First-principles data

With GW (G0W0 from HSE06), we obtain for RbGaO2 (I-42d, No. 122) a theoretical bandgap of 5.94 eV.
With LDA, we obtain for Na4H4TeS3 (Cm, No. 8) an average electron effective mass of 0.26 m_e.
Calculations on Ag (Fm-3m) (+1.6% uniaxial strain along [111]) with PBEsol yield a density of electronic states g(E) within roughly 0.2 eV on either side of the Fermi level of 0.263 states/eV per atom, a mean Fermi speed of 14.16 10⁵ m/s, an unscreened plasma energy averaged over polarisation directions of 9.160 eV, a ħω_p,ab of 9.181 eV, a c-axis Drude plasma frequency of 9.119 eV and a ρ0λ averaged over transport directions of 8.417 10⁻¹⁶ Ω m². When unstrained Ag (Fm-3m) is measured, the plasma energy is 9.01 eV, the plasma energy is 9.01 eV (Drude fit by eye to infrared optical constants) and the plasma energy is 9.1 eV (Drude, interband term separate).
Calculations on Au2HPS4 (P1) with r2SCAN yield a static dielectric constant ε0 of 5.5.